Computed values

We ran PET-OMat-S (machine-learned potential) on the point defect V_Si^0 in Ti4Co7Si6 (Im-3m, no. 229) (supercell size: 34 atoms, reference: pure elements) and found that its energy of formation is 3.18 eV. We ran HSE06 hybrid DFT on the point defect Hf_V in MnBiVO5 (P1, no. 1) (1 of 4 replaced) and found that its calculated largest spacing between adjacent energy levels near the Fermi level is 2.603 eV, its calculated highest occupied to lowest unoccupied eigenvalue gap is 2.603 eV, its total spin magnetic moment of the cell is 1 μ_B and its largest atomic spin magnetic moment is 4.382 μ_B. In experiments on undoped MnBiVO5 (P-1), the band gap is 1.8 eV (powder, diffuse reflectance). When CuHgF5 (P-1, no. 2) is calculated with mBEEF, the largest atomic spin magnetic moment is 1.072 μ_B. When the (11-20) surface of Sc3O (P6322) (5.6 Å film) is calculated with r2SCAN meta-GGA, the work function is 2.99 eV. We ran r²SCAN+SOC on the point defect Zr_Sc (next to 8 Al) in Sc4AgAl3 (Pmmm, no. 47) (1 of 16 replaced) (remark: doubtful: it includes the strain energy of another functional's geometry) and found that its substitution energy E_sub is 0.31 eV. When Sn substituting for Se in wurtzite ZnSe (P63mc) (1 in 18) is calculated with MACE-MPA-0 (machine-learned potential), the substitution energy E_sub is 3.06 eV. When the (001) surface plane of BaTiO3 (C2/c, no. 15) (11.9 Å thick layer) is calculated with HISS, the IP is 7.11 eV. When CaCu2GeS4 (I-42m) is calculated with SG4 (remark: doubtful: it includes the strain energy of another functional's geometry), the E_form is -0.70 eV per atom. When Sr3Ca3V4O14 (Cmmm, no. 65) is calculated with BEEF-vdW, the electronic density of states near the Fermi level (within about 0.4 eV) is 0.320 states/eV per atom. When the point defect Ca_La in La3Pt2In3 (P-62m, no. 189) (1 of 9 replaced) is calculated with DFT (PBEsol), the substitution energy E_sub is 0.46 eV. We ran DFT (PBEsol) on a neutral Hf-on-Ba antisite (6-fold site) in Ba2HfS4 (P21/m) (28-atom cell, from the pure elements) and found that its energy of formation is 3.96 eV. When the point defect Bi_Hf (15-fold site) in Hf3AlN (Cmcm, no. 63) (1 of 18 replaced) is calculated with HSE06 hybrid DFT, the electronic density of states near the Fermi level (within about 0.4 eV) is 0.386 states/eV per atom. We ran rMS-RPBEl on Ta3S4 (P63/m) (remark: doubtful: it includes the strain energy of another functional's geometry) and found that its E_form is -0.89 eV per atom. When the point defect Cr_Nb in Nb2AlC MAX phase (P63/mmc, no. 194) (1 of 16 replaced) is calculated with DFT (PBEsol), the electronic density of states near the Fermi level (within about 0.4 eV) is 0.403 states/eV per atom. We ran DFT (PBEsol) on Au substituting for Ti in anti-CdI2-type Ti2O (P-3m1) (12.5% Au) and found that its electronic density of states near the Fermi level (within about 0.4 eV) is 0.620 states/eV per atom. We ran r²SCAN+rVV10 on a free-standing 2D crystal of PbMn2I6 (C2/m, no. 12) (1L) and found that its net magnetization is 1.11 μB per atom.